First-principles data

Cd3AsClI2 (space group Pm, No. 6), at the lattice parameters of Cd3SbClI2
functional: HSE12s
calculated minimum direct band gap: 1.615 eV

ordered CdCu$_{2}$S$_{1.5}$Se$_{1.5}$ (space group #156)
functional: r²SCAN
mean atomic volume: 21.0 Å³ per atom

AlRuBiLaO$_{6}$ (space group #146), P = 12 GPa
functional: r²SCAN
electronic density of states near the Fermi level (within about 0.2 eV): 0.388 states/eV per atom
spin polarization P close to the Fermi level: -99.83 %
largest on-site spin moment: 0.634 μ_B

SnAlNaTe$_{4}$ (space group #82)
functional: MS1
mean atomic volume: 38.3 Å³ per atom

HgZn4Te5 (space group I-4)
functional: GGA-PBEsol
remark: doubtful
total (electronic + ionic) dielectric constant: 13.4

Sn$_{2}$Ge$_{9}$C (space group #156)
functional: GFN1-xTB (tight binding)
remark: without LO-TO splitting
top zone-centre optical mode: 532 cm^-1

TaSi (space group #141)
functional: GGA-PBEsol
mean atomic volume: 15.2 Å³ per atom

HfMo4Se10 (space group P-3m1)
functional: LDA
electronic density of states near the Fermi level (within about 0.4 eV): 0.566 states/eV per atom

orthorhombic InYO$_{3}$, (001)-plane biaxial strain: -1.5%
functional: GGA-PBEsol
mean atomic volume: 12.6 Å³ per atom
expt.: unstrained InYO3 (P63cm): volume 13.86 Å³/atom (diffraction)

PtHfGe$_{2}$ (space group #129), in the HfCoGe$_{2}$ lattice
functional: HSE06
remark: without LO-TO splitting
top zone-centre optical mode: 251 cm^-1

HfTa (space group Fd-3m), on the lattice of HfW
functional: PET-OMAD-S (machine-learned potential)
lowest zone-center optical phonon frequency (negative if imaginary): 98.85 cm^-1

BiCaNa (space group #216)
functional: GGA-PBEsol
compression modulus: 26 GPa

CoTe$_{5}$ (space group #10), P = 3 GPa
functional: BEEF-vdW
electronic density of states near the Fermi level (within about 0.2 eV): 0.613 states/eV per atom

ordered Rb$_{1.25}$Li$_{0.75}$O (space group #215)
functional: HSE06
calculated VBM–CBM gap: 2.82 eV

Sn$_{3}$S$_{4}$Se$_{2}$ (space group #12), under uniaxial strain of -4.5% in the [010] direction
functional: rVV10
calculated VBM–CBM gap: 0.23 eV

IrPd$_{5}$Mo$_{2}$ (space group #38), +2.25% [100]/[001] shear strain
functional: GGA-PBEsol
lowest zone-center optical phonon frequency (negative if imaginary): 80.46 cm^-1